First-principles data

DFT (LDA) gives tetragonal YTaO4 in P-4m2, tetragonal a directional harmonic mean hole mass ⟨1/mh*⟩⁻¹ of 1.329 m_0.
PBE+U gives monoclinic H4MnO2BrCl in Cm, monoclinic (remark: doubtful) a directional harmonic mean hole mass ⟨1/mh*⟩⁻¹ of 1.350 m_0.
DFT-PBEsol gives TaNb in Cmmm a density of states within about 0.2 eV of the Fermi energy of 1.384 states/eV per atom, an average vF of 5.436 10⁵ m/s, a Hill-averaged shear modulus GH of 54.83 GPa, an isotropic Young's modulus in the Voigt–Reuss–Hill (VRH) scheme of 150.4 GPa, a Poisson's ratio (Hill) of 0.372 and a polycrystalline longitudinal elastic wave velocity vl of 4.560 km/s.
PET-OMat-S (machine-learned potential) predicts that TiZr2N3 in P-3m1 has a volume of 11.3 Å3/atom.
LDA (VWN) gives trigonal TaWN2 in P3m1, trigonal a density of states within about 0.2 eV of the Fermi energy of 0.625 states/eV per atom.
HSE06@PBE gives alpha-Si3N4 (under biaxial strain of +2.4% in the (11-20) plane, other dimensions fixed) a theoretical minimum direct energy gap of 5.920 eV. In experiments on unstrained Si3N4 (P31c), the optical gap is 5.6 eV (powder, diffuse reflectance edge).
PET-OMat-S (machine-learned potential) predicts that hexagonal CoCu in P-6m2, hexagonal has a formation energy of 0.15 eV/atom.
DFT-PBE gives hexagonal Ta3Cr3Ga5 in P63/mmc, hexagonal a length of lattice vector a of 8.690 Å and a unit-cell parameter c of 5.393 Å.
DFT-PBEsol gives Ba2TiVS6 in P-3m1 (+1% biaxial strain in the (0001) plane) a theoretical band gap Eg of 0.00 eV.
DFT (LDA) gives erniggliite (Tl2As2SnS6) (remark: doubtful: it includes the strain energy of another functional's geometry) a formation energy of -0.36 eV/atom.
DFT (LDA) predicts that Si3C in P3m1 (+2.4% biaxial strain in the (0001) plane, other dimensions held) has a density of states within about 0.4 eV of the Fermi energy of 0.148 states/eV per atom.
DFT-PBEsol gives a sheet of GaSbSeTe2 (remark: without LO-TO splitting) a highest-frequency Γ mode without LO–TO splitting of 210 1/cm.
GFN1-xTB (tight binding) gives wurtzite AlAs (+3% isotropic strain within the (0001) plane) (remark: without LO-TO splitting) a highest-frequency Γ mode without LO–TO splitting of 333 1/cm. In experiments on unstrained AlAs (zinc blende, F-43m), the highest zone-centre phonon is 363 cm⁻¹ (Raman).
PET-OMat-S (machine-learned potential) predicts that cubic MnZn in Pm-3m, cubic has a bulk modulus B of 86 GPa.
PET-OMat-S+D3(BJ) (machine-learned potential) predicts that InGaSeTe in P-6m2 (+0.5% biaxial strain in the (0001) plane) has an elastic strain energy of 0.379 meV per atom and a direction-averaged in-plane stress σip (positive for tension) of 0.395 GPa.
DFT-PBEsol predicts that PbCdSeTe in P3m1 has a theoretical minimum direct energy gap of 1.171 eV.